Calculated properties

Y2IrPd3Ga4 (P-4m2), Pt substituting for Ir, 1 in 4 | r²SCAN | substitution energy: -0.53 eV
FeCo5Al6 (Cmmm), (010) surface, 12.0 Å film | SevenNet-0 (machine-learned potential) | surface energy: 2.06 J/m2
La$_3$Cu$_4$P$_4$ (Immm), O$_{i}^{×}$, simulation box of 33 atoms | WC | density of states within about 0.4 eV of the Fermi level: 0.337 states/eV per atom
AcTlSe$_2$ (R$\bar{3}$m) | MACE-MPA-0 (machine-learned potential) | volume: 35.2 Å³/atom
Nb5Ru (P4/mmm), neutral Nb vacancy (site 1 of 3), 24-atom cell | vdW-DF3-opt2 | density of states within about 0.4 eV of the Fermi level: 0.864 states/eV per atom
InAsO$_4$ (I4$_1$/amd) | MACE-MPA-0+D3(BJ) (machine-learned potential) (remark: without LO-TO splitting) | highest zone-center phonon frequency: 862 cm-1
YNi2Cu4 (I4/mmm), (101) surface, 7.6 Å film | r²SCAN | density of states within about 0.2 eV of the Fermi level: 0.618 states/eV per atom
YNbSi (P4/nmm), (100) surface, 7.9 Å film | LDA | density of states within about 0.2 eV of the Fermi level: 0.981 states/eV per atom
CuHgF5 (P-1), Cd substituting for Hg, 1 in 4 | MN15 | theoretical gap between filled and empty levels: 3.551 eV | net spin moment of the cell: 0.000 μB | largest spin moment on one atom: 1.122 μB
TiPtS$_3$Se (Cm), V$_{Pt}^{×}$, 36-atom supercell, elemental reference states | rev-vdW-DF2 (remark: doubtful: it includes the strain energy of another functional's geometry) | formation energy: 2.87 eV
IrZnGa (P-62m), neutral Zn vacancy, 27-atom cell, from the pure elements | optPBE-vdW (remark: doubtful: it includes the strain energy of another functional's geometry) | formation energy: 1.06 eV
CdZnSiGeAs$_4$ (I$\bar{4}$) | HLE16 | hole mass (harmonic mean over directions): 0.165 m_e
Pt7Ge (Fm-3m), neutral Ge-on-Pt antisite (next to 12 Pt), 32-atom cell | r²SCAN | density of states within about 0.4 eV of the Fermi level: 0.822 states/eV per atom
fluorite-type PtAl2 (Fm-3m), Sb substituting for Pt, 1 in 16 | optB88-vdW (remark: doubtful: it includes the strain energy of another functional's geometry) | substitution energy: 2.46 eV
MgLa$_2$HfO$_6$, slab cut parallel to the (11$\bar{2}$0) plane, ca. 11 Å thick | HSE06 | theoretical band gap: 5.18 eV
Sr2AuSb (P4/mmm), neutral Au-on-Sr antisite, 32-atom cell, from the pure elements | HSE06 (remark: doubtful: it includes the strain energy of another functional's geometry) | formation energy: 2.42 eV
Sr2ZnPAs (P21/m), (100) surface, 21.1 Å film | HISS | electron affinity: 2.16 eV
Tl$_2$HgGeTe$_4$ (I$\bar{4}$2m), (1 0 0) facet, 8.3-Å-thick slab | HISS | ionization energy: 5.82 eV
MgAu$_2$Ga (P6$_3$/mmc), (10$\bar{1}$0) facet, 3.8-Å-thick slab | LDA | work function: 4.38 eV
SrCaPb (Pnma) | HSE06 | theoretical widest gap near the Fermi level: 0.653 eV | theoretical gap between filled and empty levels: 0.653 eV
CaSn$_2$S$_5$ (Pmmn), V$_{Ca}^{×}$, simulation box of 32 atoms | rVV10 | net spin moment of the cell: 2 μB | largest spin moment on one atom: 0.339 μB
MgHgZn$_2$TeSe$_3$ (P1) | GGA-PBEsol | theoretical band gap: 0.76 eV
Cd$_4$MnS$_4$Se (I$\bar{4}$), (1 0 0) facet, 4.6-Å-thick slab | PBEsol+DMFT | theoretical band gap: 1.74 eV
Sc$_4$Ir$_7$Ge$_6$ (Im$\bar{3}$m), Si$_{Ge}$, 1 of 12 replaced | r²SCAN+SOC | substitution energy: -0.63 eV
In3SbSe2 (I4/mmm), neutral Sb vacancy, 30-atom cell | LDA | density of states within about 0.4 eV of the Fermi level: 0.309 states/eV per atom
MgTi$_2$Rh$_3$ (P4/mmm) | r²SCAN | lattice constant a: 3.110 Å | lattice constant c: 9.199 Å
NaCuZrS$_3$ (Cmcm) | HSE06 | theoretical widest gap near the Fermi level: 1.461 eV | theoretical gap between filled and empty levels: 1.461 eV; vs expt.: band gap = 1.4 eV (powder, diffuse reflectance)
Ti$_8$GaC$_4$ (C2/m), Sc$_{Ti}$ (site 2 of 2), 1 of 16 replaced | HSE06 (remark: doubtful: it includes the strain energy of another functional's geometry) | substitution energy: 0.36 eV
YSc$_2$N$_3$ (P4/nmm) | MACE-MPA-0 (machine-learned potential) (remark: without LO-TO splitting) | highest zone-center phonon frequency: 612 cm-1
Mg2PtSn (P63/mmc), (0001) surface, 4.2 Å film | LDA (remark: doubtful) | density of states within about 0.2 eV of the Fermi level: 0.363 states/eV per atom
MgLa$_2$Pd$_3$As$_4$ (C222), Cu$_{Pd}$ (4-fold site), 1 of 9 replaced | r²SCAN | lattice constant a: 6.224 Å | lattice constant b: 6.239 Å | lattice constant c: 10.47 Å | mean distance from the doped site to its 4 nearest neighbours: 2.573 Å | change in volume per atom: -0.018 %
PdSn$_5$ (Fmmm), Au$_{Pd}$, 1 of 4 replaced | BEEF-vdW | density of states within about 0.4 eV of the Fermi level: 0.460 states/eV per atom